InTaS2 (P63/mmc) was studied in r2SCAN meta-GGA, where its cell volume per atom equals 21.0 Å³ per atom.
Na2Zn6O7 (P-6) was studied in r2SCAN meta-GGA, where its cell volume per atom equals 12.9 Å³ per atom.
Within DFT (PBEsol), Li2AgAuS2 (C2/c, no. 15) is found to have a cell volume per atom of 18.3 Å³ per atom.
Within r2SCAN meta-GGA, ordered Cd0.5Zn0.5B2S4 (P-4, no. 81) is found to have a cell volume per atom of 16.5 Å³ per atom.
Within r2SCAN meta-GGA, Y5Co2Zn4 (P2/m, no. 10) is found to have a cell volume per atom of 21.1 Å³ per atom.
Ta3V2Ga3C (P63/mcm) was studied in DFT (PBE), where its cell volume per atom equals 14.3 Å³ per atom.
CuFeCl4 (P-42c, no. 112) was studied in r²SCAN+U+rVV10, where its cell volume per atom equals 23.5 Å³ per atom.
Zr3Ni2S2 (I4/mmm) was studied in r2SCAN meta-GGA, where its cell volume per atom equals 16.7 Å³ per atom.
Within r2SCAN meta-GGA, ordered Mg0.25Cd0.75S (Pmn2_1, no. 31) is found to have a cell volume per atom of 24.7 Å³ per atom.
K2NiCl6 (Fm-3m, no. 225) was studied in r²SCAN+rVV10, where its cell volume per atom equals 23.7 Å³ per atom.
Within r²SCAN+U, La2AgFeO6 (P2_1/c, no. 14) is found to have a cell volume per atom of 13.0 Å³ per atom.
Cs3MoF6 (P-31c, no. 163) was studied in DFT (PBE), where its cell volume per atom equals 26.4 Å³ per atom.
Within r²SCAN+U, AlMoF6 (C2/m, no. 12) is found to have a cell volume per atom of 12.3 Å³ per atom.
Tl2SnF6 (Fm-3m, no. 225) was studied in r2SCAN meta-GGA, where its cell volume per atom equals 18.2 Å³ per atom.
Within r2SCAN meta-GGA, Ta2TcB2 (P4/mbm, no. 127) is found to have a cell volume per atom of 11.8 Å³ per atom.
Within r2SCAN meta-GGA, Ag3SCl (R32, no. 155) is found to have a cell volume per atom of 22.1 Å³ per atom.
Cs4SnF6 (Cm) was studied in r²SCAN+rVV10, where its cell volume per atom equals 24.9 Å³ per atom.
Within r2SCAN meta-GGA, Be3Ti2N4 (P6_3/mmc, no. 194) is found to have a cell volume per atom of 8.0 Å³ per atom.
BaCr(CO3)2 (I4/m, no. 87) was studied in r²SCAN+U, where its cell volume per atom equals 14.4 Å³ per atom.
plutonium hexaboride (Pm-3m, no. 221) was studied in r2SCAN meta-GGA, where its cell volume per atom equals 9.9 Å³ per atom. Experimentally, it has a volume of 10.14 Å³/atom (diffraction).
Within r2SCAN meta-GGA, Mn2NbSn (P42/mmc) is found to have a cell volume per atom of 17.2 Å³ per atom.
Within r²SCAN+rVV10, KMnO2 (C2/m, no. 12) is found to have a cell volume per atom of 12.8 Å³ per atom.
Ni2ScSbO6 (R3, no. 146) was studied in r²SCAN+U, where its cell volume per atom equals 10.9 Å³ per atom.
Within DFT (PBE), PrAgGe (P6_3mc, no. 186) is found to have a cell volume per atom of 23.5 Å³ per atom.